Calculated properties

ordered Cs0.5Li1.5HgS2 (Cmme)
functional: r2SCAN+rVV10
magnetic moment: 0.0 μ_B/atom

PbFCl-type UOCl
functional: r2SCAN+U
density: 8.49 g cm⁻³
decomposition energy (negative if stable): -97 meV per atom
experimental value: density = 8.78 g/cm³ (tetragonal)

ordered Zr0.5Ti0.5F3 (Fm-3m)
functional: r2SCAN+U
maximum spin polarization of the current over all directions: 0.0 %
maximal altermagnetic spin-splitting energy: 0.00 eV
average altermagnetic (AM) splitting of opposite-spin bands: 0.000 eV

Au4 Gd1 In1 (F-43m)
functional: r2SCAN
cell volume per atom: 20 Å³/atom

MgCd4O5 (I-4)
functional: r2SCANh
ΔH_f: -1.5 eV per atom

perovskite YbCoO3
functional: r2SCAN+U
cell volume per atom: 10 Å³/atom
experimental value: volume = 10.06 Å³/atom (diffraction)

δ-Ni2Si, element: Ni
functional: r2SCAN
avg. screening shift (Ni 2p3/2): -0.07 eV

Cl3 Cr1 Rb1 (P4/mbm)
functional: r2SCAN+U+rVV10
cell volume per atom: 25 Å³/atom

CuFe2Cr3S8 (R3m)
functional: r2SCAN
maximum local magnetic moment: 3.58 Bohr magnetons
saturation magnetization: 0.00 T
min(E_non-FM) − E_FM: -142 meV per magnetic atom

F6 Lu1 Na1 Rb2 (P21/c)
functional: HSE06
magnetic moment: 0.0 μ_B/atom

Ag1 Br3 Ni1 (R-3)
functional: r2SCAN+rVV10
maximum local magnetic moment: 1.52 Bohr magnetons
saturation magnetization: 0.00 T
min(E_non-FM) − E_FM: -4 meV per magnetic atom

L12 Mn3Rh
functional: r2SCAN
theoretical energy band gap: 0.0 eV